DFT results

Sr2PtPd3 (space group #166); PET-MAD-S 1.6 (machine-learned potential) (remark: without LO-TO splitting); highest phonon wavenumber at q = 0 (without LO–TO splitting): 209 cm^-1
La2MnZnN (space group #123); DFT-r2SCAN; calculated band-gap energy: 0.0 eV
ordered InAs0.8Sb0.2 (space group #119); DFT-HSE06; calculated minimum direct band gap: 0.213 eV
Mg2STe (space group I-42d); DFT-r2SCAN; relative energy vs. the R3m polymorph: -42.39 meV per atom
C15 TiCo2 (space group #227), +3% biaxial strain in the (110) plane; DFT-HSE06; atomic volume: 12 Å³/atom; vs experiment: unstrained TiCo2 (Fd-3m): volume = 12.55 Å³/atom (diffraction)
SrLaAgGe (space group #216); MACE-MPA-0 (machine-learned potential); enthalpy of formation: -0.5 eV per atom
LiVTe2 (space group #194), -1% biaxial strain in the (0001) plane; PET-OMAD-S (machine-learned potential); strain energy Es: 1.530 meV per atom; avg. in-plane stress (+ = tension): -1.190 GPa
ZnGePAs (space group #9); DFT-HSE06; atomic volume: 21 Å³/atom
HfZrTi8Mn2 (space group P-1); DFT-PBEsol; enthalpy of formation: -0.1 eV per atom
SrAg5 (space group P6/mmm); DFT-HSE06; wavenumber of the lowest-lying optical phonon at the Brillouin zone centre (negative if imaginary): 48.62 cm^-1
Hf2ZrS2Se4 (space group #12); PET-MAD-S 1.6 (machine-learned potential) (remark: doubtful: it includes the strain energy of another functional's geometry); enthalpy of formation: -1.6 eV per atom
Re2As3P5 (space group P1); DFT-PBEsol; polycrystalline shear modulus in the Voigt-Reuss-Hill approximation: 93.24 GPa; polycrystalline Young's modulus (Hill): 231.0 GPa; Poisson's ratio from the Hill-averaged bulk and shear moduli: 0.239; longitudinal wave velocity of the polycrystalline aggregate: 6.085 km/s; transverse acoustic velocity vT in polycrystalline form: 3.564 km/s; Debye temperature from elastic constants: 457.4 K